Simulation summary

GGA-PBEsol gives CuRhNb [I4mm] a resistivity–mean free path product in the basal plane of 12.56 10⁻¹⁶ Ω m² and an out-of-plane (c-axis) ρλ product of 12.27 10⁻¹⁶ Ω m².
DD-PBE0 gives AlInCu$_{2}$O$_{4}$ [P2/m] a theoretical smallest direct gap of 2.918 eV.
rVV10 predicts that VWSe2Te2 [P3m1] (remark: without LO-TO splitting) has a maximum zone-center phonon frequency (no LO-TO splitting) of 310 cm⁻¹.
r2SCAN+D3(BJ) predicts that Zn3STe2 [Cmc21] has a m$_{e}$* of 0.14 m_e.
PET-OMAD-S (machine-learned potential) gives Sn$_{4}$PdPt [P4/mmm] a ΔH$_{f}$ of -0.5 eV/atom.
r²SCAN gives AlFeLa$_{2}$O$_{6}$ [I4/m] (-1.5% (001) biaxial strain) (remark: not the ground state; doubtful: two programs disagree under PBEsol) a magnetization M of 0.5 μ_B/atom.
HSE gives Pt$_{2}$ZnNb [P4/mmm] an average volume per atom of 15 Å³ per atom.
r²SCAN gives Ba5S4Se [C2/m] an average Ba-site bond length (6 nearest neighbors) of 3.235 Å.
r²SCAN predicts that Rh$_{2}$LaP$_{2}$ [I4/mmm] has a ΔH$_{f}$ of -1.2 eV/atom.
r2SCAN+D3(BJ)-ATM gives Sn$_{2}$S$_{3}$Se [C2/m] a ΔH$_{f}$ of -0.5 eV/atom.
Measurements on Bi2Se3 (R-3m) find a volume of 28.38 Å³/atom (diffraction). MACE-MPA-0+D3(BJ) (machine-learned potential) predicts that Bi2Se3 [P-3m1] has an average volume per atom of 29 Å³ per atom.
GGA-PBEsol predicts that GaTi$_{3}$C$_{2}$ [P6$_{3}$/mmc] has an average volume per atom of 12 Å³ per atom.
SG4 gives Ga$_{3}$InAs$_{4}$ [Pm] a ΔH$_{f}$ of -0.2 eV/atom.
r2SCAN+rVV10 gives Hf$_{2}$TaS$_{2}$Se$_{4}$ [P3m1] (remark: without LO-TO splitting) a maximum zone-center phonon frequency (no LO-TO splitting) of 332 cm⁻¹.
GGA-PBEsol predicts that GaCuGe$_{2}$O$_{6}$ [R3] has a C33 of 248.8 GPa, a C44 of 33.77 GPa, a Poisson's ratio (Hill) of 0.337, a longitudinal sound speed in the polycrystalline material of 6.471 km/s, a transverse elastic wave velocity in the polycrystal of 3.212 km/s and a Debye temperature (elastic) of 500.5 K.
r²SCAN predicts that Ag$_{2}$PtHf [I4/mmm] has an average volume per atom of 17 Å³ per atom.
r2SCAN+rVV10 gives TaIrCoAl [R3m] an average volume per atom of 14 Å³ per atom.
HSE gives Au$_{2}$BaP$_{4}$ [Fddd] (-1% (010) biaxial strain) a longest center-to-vertex distance in the Au coordination polyhedron of 2.359 Å and a relative change in the (010) interplanar spacing of 1.247 %.
HSE gives CuLaBaSe$_{4}$ [I4mm] (remark: without LO-TO splitting) a maximum zone-center phonon frequency (no LO-TO splitting) of 193 cm⁻¹.
GGA-PBEsol gives Al$_{2}$In$_{2}$AsN$_{3}$ [P3m1] an average volume per atom of 15 Å³ per atom.
r2SCAN+D3(BJ) predicts that Na2ThBr3Cl3 [P31m] has a Γ-point frequency of the computational cell's topmost phonon branch of 267.6 cm⁻¹ and a Na$_{2}$ThBr$_{6}$–Na$_{2}$ThCl$_{6}$ mixing energy (P$\bar{3}$1m endmembers as reference) of 0.933 meV atom⁻¹.
r²SCAN gives TiLi$_{2}$K$_{2}$Se$_{4}$ [C222] (+0.75% [100]/[001] shear strain) a theoretical smallest direct gap of 2.061 eV.
PET-OMat-S (machine-learned potential) predicts that Ba2Sr2Mg4SiGe3 [I4mm] has a bulk modulus B$_{0}$ of 35 GPa.
GGA-PBEsol gives Al$_{6}$N$_{5}$As [P31m] a C33 of 322.9 GPa, a C44 of 83.59 GPa, a Poisson's ratio (Hill) of 0.264, a longitudinal sound speed in the polycrystalline material of 9.033 km/s, a transverse elastic wave velocity in the polycrystal of 5.117 km/s and a Debye temperature (elastic) of 741.2 K.